Simulation summary

DFT-PBEsol gives AlInPAs in Pmm2, #25 (remark: doubtful) a total (electronic + ionic) dielectric constant of 13.1. DFT-PBEsol predicts that Ga2S2Te in I41md has a total (electronic + ionic) dielectric constant of 9.6. DFT-PBEsol predicts that ZnTe in F-43m (+1.5% biaxial strain in the (110) plane, other dimensions held) (remark: doubtful) has a total (electronic + ionic) dielectric constant of 12.0. Experimentally, unstrained ZnTe (F-43m) has a static permittivity of 10.1. DFT-PBE predicts that α-CaH2 has a total (electronic + ionic) dielectric constant of 11.7. DFT-PBEsol gives SnSiO4 in Cmmm, #65 ((001) plane strained biaxially by -2%) a total (electronic + ionic) dielectric constant of 13.0. DFT-PBE predicts that Zn3MgO4 in P3m1, #156 (uniaxial strain ∥ [0001]: -1%) (remark: doubtful) has a total (electronic + ionic) dielectric constant of 9.1. DFT-PBEsol gives Al3GaN4 in P-43m, #215 (at p = 12 GPa) a total (electronic + ionic) dielectric constant of 8.4. DFT-r2SCAN gives spinel CdY2S4 in Fd-3m, #227 ((001) plane strained biaxially by +1%) a total (electronic + ionic) dielectric constant of 13.2.